vdW-DF-cx predicts that NbVC (niobium vanadium carbide) (#156) has a calculated band gap of 0.00 eV.

EAM (force field) gives purple plague (AuAl2) (-0.8% uniaxial strain along [001]) a volume of 19.9 Å³ per atom. When unstrained AuAl2 (Fm-3m) is measured, the volume is 18.00 Å³/atom (diffraction).

rigid-ion Morse (force field) gives ZrGeO4 (zirconium germanate) (#12) (remark: doubtful: it relaxed to a cell whose proportions differ from the given one's by over 8%) a shear modulus (Hill average) of 59.63 GPa, a Young's modulus (Hill average) of 161.1 GPa, a Poisson's ratio (Hill average) of 0.351, a longitudinal speed of sound in a polycrystal of 7.230 km/s, a transverse speed of sound in a polycrystal of 3.466 km/s and an elastic Debye temperature of 497.3 K.

optB88-vdW gives the Cr-Bi compound Cr2Bi (#139) (remark: doubtful) a density of states within about 0.2 eV of the Fermi level of 1.155 states/eV per atom and a mean Fermi velocity of 3.137 10⁵ m/s.